FeCoPdNi (space group Pmmm), (100)-plane biaxial strain: +1.5% / r²SCAN / DOS within ~0.2 eV of E_F: 0.458 states/eV per atom / electron spin polarization in an energy window around E_F: -40.57 % / largest local magnetic moment (spin contribution): 3.125 μB
LuScO3 (space group R3m), +3% uniaxial strain along [0001], other dimensions held / GGA-PBEsol (remark: without LO-TO splitting) / highest-frequency Γ mode without LO–TO splitting: 587 1/cm
CsBa (space group C2/m) / PET-MAD-S 1.6 (machine-learned potential) / volume: 86 A^3/atom
Sc₇InN₈ (space group C2/m) / GGA-PBE / volume: 12 A^3/atom
GeSi₃O₈ (space group C2/m), (100)-plane biaxial strain: +2% / HSE06@PBE / calculated direct gap E_g,dir: 5.510 eV
Li₂CoMn₃O₈ (space group R3m) / SevenNet-0 (machine-learned potential) / volume: 10 A^3/atom
Zr4GeBi7 (space group Pm) / r²SCAN / crystallographic density D_x: 10.18 g/cm³ / average nearest-neighbor distance ⟨d_NN⟩: 3.025 Å / lattice parameter along the a axis: 7.615 Å / b-axis lattice constant: 4.105 Å / unit-cell parameter c: 9.922 Å / ∠(a, c) of the conventional cell: 90.75 °
brookite TiO₂, uniaxial strain ∥ [010]: +3% / GGA-PBE / lattice parameter along the a axis: 5.117 Å / b-axis lattice constant: 9.542 Å / unit-cell parameter c: 5.454 Å / crystallographic density D_x: 3.984 g/cm³ / average nearest-neighbor distance ⟨d_NN⟩: 1.893 Å / min. O–1NN distance: 1.873 Å [observed: TiO2 (Pbca): a = 5.138 Å (single crystal, 298 K, single-crystal X-ray diffraction, on the paper's own axes); unstrained TiO2 (brookite, Pbca): density 4.14 g/cm³ (printed as specific gravity)]
BePbSTe (space group R3m), -2.4% uniaxial strain along [11-20] / vdW-DF-cx (remark: doubtful) / DOS within ~0.2 eV of E_F: 0.263 states/eV per atom
BiSbSe₃, 2D sheet, under an in-plane biaxial strain of +2.25% / PBE0@PBE / calculated band gap E_g: 1.5 eV
NiAs-type CrSb, uniaxial strain ∥ [112̄0]: -1% / GGA-PBE / unit-cell parameter c: 5.896 Å / crystallographic density D_x: 7.031 g/cm³ / average nearest-neighbor distance ⟨d_NN⟩: 2.743 Å / min. Cr–1NN distance: 2.743 Å / longest Cr–neighbour distance in the first coordination sphere: 2.948 Å / average Poisson strain: 0.320 % [observed: unstrained CrSb (NiAs type, P63/mmc): a = 4.13, c = 5.51 Å; unstrained CrSb (hexagonal, P63/mmc): density 7.11 g/cm³ (298 K)]
TiTaAg₂ (space group P2/m) / PET-OMat-S (machine-learned potential) / bulk elastic modulus: 124 GPa